Calculated properties

Crystal  Symmetry  measured  Functional  Calculated VBM–CBM gap [eV]
BaMg2P2  P-3m1  -  DFT-HSE06  1.79
tin arsenide (Sn₄As₃)  R3̄m  band gap 0 eV (laitakarite type, a metal, no gap)  DFT-r2SCAN  0.00
sodium mercury sulfide (Na₂Hg₃S₄)  Ibam  -  DFT-HSE06  2.15
Li₂PbGeS₄  I4̄2m  band gap 2.41 eV  DFT-HSE06  3.05
ytterbium bromide (YbBr₃)  R3̄  -  r²SCAN+rVV10  0.27
sodium thallium arsenide (Na₂TlAs)  Fm3̄m  -  DFT-HSE06  0.44
thallium iridium sulfide (TlIrS₂)  P6₃/mmc  -  DFT-HSE06  0.63
YIn3Cl6  P21/c  -  r²SCAN+rVV10  3.05
Na₅VO₄(SO₄)  P4̄2m  -  DFT-r2SCAN  4.35
lithium strontium fluoride (LiSrF₃)  Pm3̄m  -  r²SCAN0  10.82
MnCl3  R-3  -  DFT-HSE06  1.14
sodium zirconium selenide (Na₂ZrSe₃)  C2/m  -  DFT-PBE  1.36
Ba-Zn compound BaZn₂  Imma  -  DFT-PBEsol  0.00
CaHgPb  P63mc  -  DFT-HSE06  0.00
sodium niobium sulfide (Na₃NbS₄)  I4̄3m  -  DFT-PBE  1.83
palladium molybdenum fluoride (PdMoF₅)  Amm2  -  r²SCAN+U  1.16
Ba₃Cu₂S₂F₄  Fmmm  -  DFT-HSE06  3.03
Mg3SbN  Pm-3m  Mg3SbN (Pm-3m): smallest direct gap 1.3 eV (film, 295 K, optical absorption onset)  DFT-HSE06  1.43
ordered AuTe₀.₅S₀.₅  Pmn2₁  -  DFT-HSE06  1.18
barium nickel technetium oxide (Ba₂NiTcO₆)  Fm3̄m  -  DFT-HSE06  1.20
Ba₂OTe  P4/nmm  optical gap 2.93 eV (for light polarised perpendicular to c, at an unstated temperature, by optical absorption, on a thin flake of a single crystal)  an optimally tuned hybrid with spin-orbit coupling  3.18
Ac2AlTiO6  I4/mmm  -  DFT-HSE06  2.00
mercury tantalum sulfide (HgTaS₃)  Cmcm  -  DFT-r2SCAN  0.00
FeO₃F₂  P6₃/mmc  -  DFT-HSE06  1.07
Cs2Al2Sb2O7  P-3m1  -  DFT-HSE06  4.41
elpasolite-type K₂NaGaF₆  Fm3̄m  -  DFT-HSE06  8.71
lanthanum europium hafnium nitride (LaEuHf₂N₄)  R3̄m  -  DFT-r2SCAN  0.00
Pb₈FeSi₆O₂₁  C2/c  -  r²SCAN+U+rVV10  1.35
iron niobium oxide (FeNbO₄)  I4̄m2  FeNbO4 (alloy, Pbcn): band gap 2.08 eV (photoelectrochemical spectral response)  r²SCAN+rVV10  1.47
Ag2ZnMnO4  P2/m  -  DFT-r2SCAN  0.68
LiAuGeO₄  C2/c  -  DFT-HSE06  2.91
beryllium cobalt oxide (Be₂CoO₃)  Cmc2₁  -  DFT-HSE06  4.88